At the LDA level, tetragonal InYF6 (space group P4/mmm, no. 123) (+1.5% (110) biaxial strain) shows a calculated E_g^dir of 4.865 eV.
At the BLYP level, orthorhombic CrMoO6 (space group Amm2, no. 38) shows a calculated E_g^dir of 2.050 eV.
According to r2SCAN, trigonal ZnHgMgTe3 (space group P3m1, no. 156) has a calculated E_g^dir of 0.755 eV.
According to PBEsol, Ta2O5 (space group Cmmm) (-1% biaxial strain in the (010) plane) has a calculated E_g^dir of 2.793 eV. As measured, unstrained Ta2O5 (Amm2) has a band gap of 4.0 eV (powder, diffuse reflectance).
According to HSE06@PBE, InGaAl2N4 (space group Pm) has a calculated E_g^dir of 2.958 eV.
At the GLLB-SC level, orthorhombic ordered ZnS0.5Se0.5 (space group Pmn21, no. 31) (+1.6% (010) biaxial strain) shows a calculated E_g^dir of 2.677 eV.
According to PBE, monoclinic SnSi2O6 (space group C2, no. 5) (in the unit cell of GeSi2O6) has a calculated E_g^dir of 3.506 eV.
At the PBE level, tetragonal PdLi2H4 (space group I4/mmm, no. 139) (-1.5% (001) biaxial strain) shows a calculated E_g^dir of 2.087 eV.
At the HSE06@PBE level, Ga3PAs2 (space group P3m1) shows a calculated E_g^dir of 1.293 eV.
At the TASK level, K2RbBiBr6 (space group Fm-3m) shows a calculated E_g^dir of 4.740 eV.
At the HSE06 level, rhombohedral GaZnScO4 (space group R3m, no. 160) shows a calculated E_g^dir of 3.443 eV.
At the LDA (VWN) level, trigonal Al2GaP3 (space group P3m1, no. 156) shows a calculated E_g^dir of 1.924 eV.